Computed values

rhombohedral BaSr2Be2O3Te2 (R32, rhombohedral); HSE06 hybrid DFT; formation energy per atom: -2.50 eV atom⁻¹
hexagonal Al4SiC4; HSE06 with spin-orbit coupling; theoretical Eg: 1.04 eV; vs measured: band gap 2.4 eV (hexagonal, single crystal, UV-Vis-NIR transmittance)